Calculations on rhombohedral HgZn3S2Te2 (#160) with MACE-MPA-0 (machine-learned potential) yield a cell volume per atom of 26.5 Å³ per atom.

Calculations on monoclinic C2H4N2Te2 (#14) with PBEsol+D3(BJ) yield a theoretical band gap of 0.94 eV.

With LDA, we obtain for tetragonal iodine (#139) a theoretical band gap of 0.00 eV. As measured, I (Cmce) has a band gap of 1.3 eV.

With vdW-DF3-opt1, we obtain for H8As2ClF (F-43m) (remark: doubtful) a hole effective mass (harmonic mean over directions) of 1.026 m₀.